Simulation summary

compound	space group	system	functional	V/N [Å³/atom]	expt.
AlSb	P4/nmm	-	DFT (LDA)	22.0	AlSb (F-43m): volume 28.86 Å³/atom (diffraction)
MgSnO₂	Pm	-	PBE+D3(BJ)	15.8	-
RuCoIr₂Si₈	P2/m	+3% uniaxial strain parallel to [010]	PET-OMAD-S (machine-learned potential)	14.5	-
TiW3	P2/m	-0.75% uniaxial strain along [001]	EAM (force field)	16.3	-
ordered Cd₀.₂Hg₀.₄Zn₀.₄Te	Imm2	+0.75% uniaxial strain parallel to [100]	PET-OMAD-S+D3(BJ) (machine-learned potential)	30.7	-
AlNO₄	I-4	-	PET-OMat-S (machine-learned potential)	11.4	-
SrHfO3	Imma	-1% uniaxial strain along [100]	DFT-PBEsol	13.4	-
2H delafossite copper gallium oxide	-	-	DFT-PBEsol	11.0	CuGaO2 (R-3m): volume 11.32 Å³/atom (diffraction)
B2 cobalt aluminide	Pm-3m	-	MACE-MPA-0 (machine-learned potential)	11.6	-
Ag₂PdPbO₄	I-4m2	at a pressure of 3 GPa	DFT-PBE	13.9	-
Ta2WCN2	Pm	-2.4% biaxial strain in the (010) plane	PET-MAD-S 1.6 (machine-learned potential)	11.0	-
PdAu₂Sn	P3m1	at a pressure of 8 GPa	MACE-MPA-0 (machine-learned potential)	18.0	-